First-principles data

CuAg2O (C2/m) was studied in HSE06, where its formation energy equals -0.05 eV/atom.
Ca₄PdPtAu₂P₄ (Imm2, orthorhombic) was studied in PBEsol, where its volume equals 19.9 Å³/atom.
Within r²SCAN+rVV10, PbHg₃ZnS₅ (R3m, rhombohedral) is found to have a formation energy of -0.41 eV/atom.
Within LDA, TiNi₂Si₂ (P4/mbm, tetragonal) (on the lattice of MoNi2Si2) (remark: doubtful) is found to have a net magnetic moment of 0.01 μB/atom.
Ag2RhO2F (P-3m1) was studied in PBEsol, where its computed band gap equals 0.00 eV.
HgGa₄As₄Se (R3m, rhombohedral) was studied in PET-MAD-S 1.6 (machine-learned potential), where its bulk modulus equals 60 GPa.
Within PBEsol, Al₇P₂As₅ (R3m, rhombohedral) is found to have a volume of 22.1 Å³/atom.
MgZn₂SeTe₂ (Imm2, orthorhombic) was studied in r2SCAN, where its lattice constant a equals 4.280 Å, its lattice constant b equals 4.307 Å, its lattice constant c equals 18.22 Å, its density equals 4.838 g/cm³, its mean distance to the nearest neighbour equals 2.590 Å and its mean distance from Zn to its 4 nearest neighbours equals 2.609 Å.
MgBeGeSiAs4 (I-4) (on the lattice of MnBeGeSiAs4) was studied in rSCAN, where its computed band gap equals 1.09 eV.
Cu2ZnGeS3Te (Cm) was studied in HISS+SOC, where its lowest optical phonon at the zone centre (negative if imaginary) equals 76.09 cm⁻¹.
Cs₂NaAsBr₂Cl₄ (I4/mmm, tetragonal) was studied in MS-B86bl, where its volume equals 34.0 Å³/atom.
Mg₂SeTe (R3̄m, rhombohedral) (at 4 GPa) was studied in B3PW91, where its computed smallest direct gap equals 2.662 eV.
PtRuAl₂ (Fm3̄m, cubic) was studied in HSE06, where its computed band gap equals 0.00 eV.
Within r2SCAN, cubic ZnTe is found to have a volume of 28.5 Å³/atom. Experimentally, it has a volume of 28.08 Å³/atom (diffraction).
Within PBEsol, MgTaN₂ (P4/mmm, tetragonal) is found to have a phonon-limited resistivity at 300 K of 12.5 μΩ cm.
LiLaTe2 (R-3m) was studied in PBEsol (remark: without LO-TO splitting), where its highest zone-center phonon frequency equals 202 cm-1.
Within PET-OMAD-S (machine-learned potential), SrMgCu₂Hg₂ (P3̄m1, trigonal) is found to have a bulk modulus of 57 GPa.
YCo₂BSi (I4mm, tetragonal) was studied in PBEsol, where its phonon-limited resistivity at 300 K equals 12.1 μΩ cm.
Within BLYP+D3(BJ), BiAsSe₃ (R3m, rhombohedral) (at 3 GPa) is found to have a lowest optical phonon at the zone centre (negative if imaginary) of 64.05 cm⁻¹.
MoPd₃ (Pmm2, orthorhombic) was studied in r²SCAN+rVV10, where its computed band gap equals 0.00 eV.
HfTa₃Ga₄Sb₄ (I4mm, tetragonal) was studied in r2SCAN, where its volume equals 19.6 Å³/atom.
CaPt₃Cu₂ (P6/mmm, hexagonal) was studied in PBEsol, where its elastic constant C44 equals 62.45 GPa, its Drude plasma energy (mean over directions) equals 4.034 eV, its Drude plasma energy (in the basal plane) equals 3.926 eV, its Drude plasma energy (along c) equals 4.240 eV, its resistivity times mean free path, ρλ (mean over directions) equals 15.54 10⁻¹⁶ Ω m² and its resistivity times mean free path, ρλ (in the basal plane) equals 15.80 10⁻¹⁶ Ω m².
Within r²SCAN+D3(BJ), Au₂N₂C₂SO (Pm, monoclinic) (+2% biaxial strain in the (001) plane) is found to have a lowest optical phonon at the zone centre (negative if imaginary) of 41.04 cm⁻¹.
Within PBEsol, HfGa₂Al₃ (P4̄m2, tetragonal) is found to have a volume of 17.5 Å³/atom.